Cs2SrHgCl6 (Fm-3m)
functional: PBEsol
remark: without LO-TO splitting
top optical phonon: 280 cm⁻¹

Ti2WVSi4 (Pmm2)
functional: PBEsol
resistivity at 300 K: 20.7 μΩ cm

Pt3Cu (I4/mmm)
functional: HSE06
density of states within about 0.2 eV of the Fermi level: 0.918 states/eV per atom

CoCu2Ba2O2S2 (I4/mmm)
functional: LDA
density of states within about 0.2 eV of the Fermi level: 0.428 states/eV per atom
spin polarisation near the Fermi level: -53.55 %
largest spin moment on one atom: 1.652 μB
lab value: ordered moment 4.5 μB (for Co, 5 K, powder neutron diffraction)

ordered Zr1.5Ti0.5BiP (P3m1)
functional: WC
remark: doubtful: it includes the strain energy of another functional's geometry
energy of formation: -1.00 eV per atom

V2Zr (I4/mmm)
functional: r2SCAN
lattice constant a: 3.175 Å
lattice constant c: 9.865 Å
density: 6.447 g/cm³
mean distance to the nearest neighbour: 2.656 Å
lab value: V2Zr (Fd-3m): density 6.4 g/cm³

MgPb2Zn2Se5 (I-4m2)
functional: HSE06
volume: 29.5 Å³ per atom

AlIn3N3Sb (Cm)
functional: LDA
density of states within about 0.2 eV of the Fermi level: 0.055 states/eV per atom